When Sr$_{2}$Zn$_{3}$Ge [Pmm2] (wavelength: 633, thickness: 10) is calculated with r²SCAN, for the best-conducting or the mean polarisation (remark: above a zero of ε1 at 0.97 eV that is too damped to count), the lowest plasmon energy (best-conducting or mean polarization) is 2.76 eV. We ran r²SCAN on the cobalt distannide(3 0 1) surface [I4/mcm] and found that its specific surface energy is 0.81 J/m². We ran r²SCAN on Cu$_{6}$FeSnS$_{8}$ [F$\bar{4}$3m] and found that its 1/α at 30.4 nm (TDDFT) is 47.9 nm, its 1/α at 58.4 nm (TDDFT) is 13.1 nm, its TD-DFT reflectivity R at λ = 30.4 nm is 0.26 % and its TD-DFT reflectivity R at λ = 58.4 nm is 9.5 %. We ran r²SCAN+rVV10 on Tl$_{4}$SnSe$_{3}$ [I4/mcm] and found that its compression modulus is 40 GPa. We ran r²SCAN on the Nb$_{4}$Cr$_{2}$Si$_{5}$(0 0 1) surface [Ibam] and found that its specific surface energy is 2.04 J/m². We ran r²SCAN on MnCoGa [I4mm] (NM calculation) and found that its ρ is 8.99 g cm⁻³, its cohesive energy (E$_{coh}$) is 3.39 eV atom⁻¹ and its Fermi-level density of states is 1.29 per eV per atom. We ran strained cells' stresses (r²SCAN) on Au4SiO4 [P42/n] and found that its longitudinal elastic constant c$_{l}$ (input to AMSET) is 111 GPa. When Fe$_{3}$CoGa [R$\bar{3}$m] is calculated with r²SCAN, the ρ is 8.33 g cm⁻³, the formation energy ΔE$_{cp}$ relative to the most competing phases is 38 meV/atom, the cohesive energy (E$_{coh}$) is 4.45 eV atom⁻¹ and the Fermi-level density of states is 0.58 per eV per atom. We ran r²SCAN+DMFT at 600 K with a fixed double counting on Mn2Fe5Al [I4/mmm] and found that its DMFT-calculated visible light transmission (VLT) through a 10 nm metal layer is 20 %, its band gap in the paramagnetic state (DMFT optics) is 0.0 eV, its conductivity spectral weight from 0 to 0.5 eV in DMFT, normalised to its band-theory value is 61 %, its α$_{DMFT}$(λ = 5000 nm) is 34.2 per μm, its DMFT reflectance at 5000 nm is 87 % and its α$_{sol}$ (flat surface, DMFT) is 32.1 %. When iron(II) pyroborate [P$\bar{1}$] is calculated with PBEsol+DMFT at 600 K with no U on the anions, the optical absorption edge of the insulator at α = 5 μm⁻¹ from dynamical mean-field theory is 4.7 eV, the α$_{DMFT}$(λ = 633 nm) is 0.0 per μm, the DMFT reflectance at 633 nm is 8 %, the paramagnetic band gap in the DMFT optical calculation is 2.5 eV and the solar absorptance α$_{s}$ of a 200 nm thick film (DMFT) is 0.4 %. Experimentally, it has a band gap of 3.6 eV (absorption edge from diffuse reflectance). When CdGaAlS$_{4}$ [I$\bar{4}$] is calculated with HSE06, the E$_{f}$ is -0.97 eV atom⁻¹. We ran HSE06 on M'-terbium orthotantalate and found that its ρ is 9.04 g cm⁻³ and its formation energy ΔE$_{cp}$ relative to the most competing phases is -64 meV/atom. When ZnBe$_{2}$S$_{3}$ [Fdd2] is calculated with a fit to the RPA's screening (on r²SCAN's bands), the screening parameter is 1.31 Å⁻¹. We ran r²SCAN on ordered Mg$_{0.5}$Cd$_{0.5}$Se [Pna2$_{1}$] (temperature: 300) and found that its lattice thermal conductivity along the most conductive direction at 300 K (BTE, r2SCAN) is 5.23 W m⁻¹ K⁻¹, its direction-averaged phonon thermal conductivity of the isotopically pure crystal at 300 K from the Boltzmann transport equation with r2SCAN is 4.91 W m⁻¹ K⁻¹, its r2SCAN BTE 4ph share of heat-carrying phonon scattering at T = 300 K is 17.0 %, its thermal-conductivity-weighted median phonon mean free path at 300 K from r2SCAN BTE calculations is 120.7 nm, its lattice contribution to the thermal conductivity along a at 300 K (Boltzmann transport, r2SCAN functional) is 4.49 W m⁻¹ K⁻¹ and its b-axis κ$_{l}$ at T = 300 K obtained by solving the BTE with the r²SCAN functional is 4.68 W m⁻¹ K⁻¹. We ran HSE06 on CuCd2InS4 [Cm] and found that its calculated minimum direct energy gap is 1.11 eV, its ρ is 4.68 g cm⁻³ and its formation energy ΔE$_{cp}$ relative to the most competing phases is 33 meV/atom. We ran r²SCAN on La$_{2}$Ru$_{3}$Ge$_{5}$ [Ibam] and found that its volume per atom is 18.7 Å3/atom.